Calculated properties

Compound & Space group & System & Theory & Remark & Result & lab value \\
\hline
Fe$_{2}$CoPt$_{3}$ & P4/mmm & substitutional Pd on the Pt site (site 3 of 4), Pd doping level: 16.7% & HISS & doubtful: the cell isn't fully relaxed & N(E) within ~0.4 eV of E$_{F}$ 0.322 states/eV per atom; spin polarization ratio near the Fermi energy -43.51 %; net μ$_{spin}$ per cell 19.9 μB; largest on-site spin moment 3.573 μB & - \\
ZrPdAs & P31m & Hf substituting for Zr, 1 in 9 & r²SCAN & - & N(E) within ~0.4 eV of E$_{F}$ 0.568 states/eV per atom & - \\
MgAs$_{2}$ & - & (001)-oriented film, ca. 8 Å thick, outermost arsenic exchanged for phosphorus & GGA-PBEsol & - & average nearest-neighbor distance 2.426 angstrom; thickness between the outermost atoms 6.604 angstrom; substituent–host NN distance in the slab 2.278 angstrom & - \\
Zr2Ti2Te3Se4S & Pm & - & rev-vdW-DF2 & - & N(E) within ~0.4 eV of E$_{F}$ 0.388 states/eV per atom; excess enthalpy over a mechanical mixture of P2/m ZrTiSe$_{2}$S$_{2}$ and P2/m ZrTiTe$_{2}$Se$_{2}$ 8.228 meV atom⁻¹ & - \\
Ti$_{2}$ZrMoC$_{4}$ & R3m & - & GGA-PBEsol & - & incompressibility 280 GPa & - \\
Hf$_{6}$Te$_{7}$Se$_{5}$ & Pm & - & r2SCAN+D3(BJ) & - & N(E) within ~0.4 eV of E$_{F}$ 0.147 states/eV per atom; excess enthalpy over a mechanical mixture of R$\bar{3}$m HfSe$_{2}$ and R$\bar{3}$m HfTe$_{2}$ 12.26 meV atom⁻¹ & - \\
BiGaTeO$_{6}$(11$\bar{2}$0) surface & P312 & thickness t = 7.8 Å & HSE & - & VBM depth below vacuum 7.84 eV & - \\
TiAlN & I-4m2 & (100) surface, 8.3 Å film & optB86b-vdW & - & N(E) within ~0.2 eV of E$_{F}$ 0.641 states/eV per atom & - \\
InGa$_{4}$NAs$_{4}$ & Cm & - & PET-OMAD-S (machine-learned potential) & - & G$_{VRH}$ 39.22 GPa; VRH Young's modulus 99.49 GPa; Poisson's ratio ν$_{H}$ in the Hill approximation 0.268; theoretical Vickers hardness (H$_{v}$, empirical model) 5.923 GPa; polycrystalline longitudinal elastic wave velocity v$_{l}$ 4.683 km/s; transverse acoustic velocity v$_{T}$ in polycrystalline form 2.635 km/s & - \\
indium tungstate (In$_{2}$W$_{3}$O$_{12}$) & Pbcn & (100) surface plane, thickness t = 13.5 Å & r2SCAN+D3(BJ) & - & surface energy γ 0.47 J/m2 & - \\
ThCr2Si2-type SrCo$_{2}$Si$_{2}$(100) surface & I4/mmm & thickness t = 3.9 Å & HSE & - & work function 3.41 eV & - \\
L10 PdCd & - & - & GGA-PBEsol & - & volume per atom 16.6 A^3/atom & volume 16.64 Å³/atom (diffraction) \\
theta-Al2O3 & C2/m & - & HSE12 & - & computed max. energy gap near E$_{F}$ 7.248 eV; computed energy of the lowest unoccupied state relative to the highest occupied state 7.248 eV & band gap 7.4 eV (θ) \\
Co$_{2}$In$_{3}$ & P$\bar{3}$m1 & substitutional Zn on the Co site, substituted fraction x = 1/12 & HSE12s & doubtful: the cells may differ in a second way, such as a distortion that only some of them made, so their differences needn't come from the stated change & N(E) within ~0.4 eV of E$_{F}$ 0.288 states/eV per atom; spin polarization ratio near the Fermi energy -3.39 %; net μ$_{spin}$ per cell 18.94 μB; largest on-site spin moment 1.931 μB & - \\
Cd$_{3}$ZnSTe$_{3}$ & R3m & - & MACE-MPA-0 (machine-learned potential) & - & formation energy from the elements -0.50 eV/atom & - \\
YIrGa(001) surface & Pnma & thickness t = 7.7 Å & HSE & - & work function 2.88 eV & - \\
La$_{3}$Mn$_{2}$N$_{5}$(100) surface & Immm & thickness t = 3.6 Å & PBEsol+SOC & not the ground state & N(E) within ~0.2 eV of E$_{F}$ 0.310 states/eV per atom; largest on-site spin moment 3.317 μB; max. abs. orbital moment on a single atom 0.019 μB & - \\
AlB$_{5}$N$_{6}$(100) surface & C2 & thickness t = 11.9 Å & TASK & - & conduction band minimum below the vacuum level 3.72 eV & - \\
MgSn$_{5}$Te$_{6}$(010) surface & C2/m & thickness t = 6.6 Å & GGA-PBEsol & - & surface energy γ 0.48 J/m2 & - \\
CsGaSe$_{2}$ & C2/c & substitutional Cl on the Se site, substituted fraction x = 1/16 & r2SCAN+rVV10 & doubtful: it includes the strain energy of another functional's geometry & ΔE$_{sub}$ 0.29 eV & - \\
Ag$_{2}$SiSSe$_{2}$ & Cmc2$_{1}$ & - & r²SCAN & - & volume per atom 23.3 A^3/atom & - \\
Ba$_{2}$CdH$_{6}$ & I4/mmm & neutral Ba vacancy, supercell size: 45 atoms, reference: pure elements & DFT-LDA & doubtful: it includes the strain energy of another functional's geometry & ΔE$_{f}$ 5.44 eV & - \\
BaH$_{2}$At & Cm & - & r²SCAN & - & computed max. energy gap near E$_{F}$ 3.439 eV; computed energy of the lowest unoccupied state relative to the highest occupied state 3.439 eV & - \\
BaAgSeF(100) surface & P4/nmm & thickness t = 8.6 Å & GGA-PBEsol & - & surface energy γ 0.58 J/m2 & - \\
Pb3Sn3S2Se4 & P-3m1 & (10-10) surface, 10.9 Å film & HSE & - & computed E$_{gap}$ 0.86 eV & - \\
AgAu$_{3}$In$_{8}$ & P422 & - & DFT-LDA & - & volume per atom 21.0 A^3/atom & - \\
Pd$_{4}$Ga$_{3}$Ge & R3 & substitutional Li on the Ga site, substituted fraction x = 1/12 & r²SCAN & - & unit-cell parameter a 6.960 angstrom; unit-cell parameter c 8.457 angstrom; average bond length at the dopant site (13 nearest neighbors) 2.804 angstrom; relative change in volume per atom -0.747 % & - \\
KMgSbBr$_{6}$ & P312 & - & GGA-PBEsol & - & G$_{VRH}$ 5.41 GPa; VRH Young's modulus 14.26 GPa; elastic stiffness c11 29.38 GPa; elastic stiffness c12 15.84 GPa; elastic stiffness c13 9.37 GPa; elastic stiffness c33 11.03 GPa & - \\
V$_{2}$Pd$_{5}$(110) surface & C2/c & thickness t = 8.7 Å & HISS & - & computed E$_{gap}$ 0.00 eV & - \\
In$_{2}$GaP$_{3}$ & R3 & neutral P vacancy (site 1 of 4), supercell size: 24 atoms, reference: pure elements & PBEsol+D3(BJ) & doubtful: it includes the strain energy of another functional's geometry & ΔE$_{f}$ 2.29 eV & - \\
HfZr$_{3}$P$_{4}$ & P3m1 & neutral P self-interstitial, 32-atom host supercell & r²SCAN & - & N(E) within ~0.4 eV of E$_{F}$ 0.401 states/eV per atom & - \\
Ba$_{2}$CaPbSe$_{4}$ & P2/m & - & r²SCAN & - & formation energy from the elements -1.91 eV/atom & - \\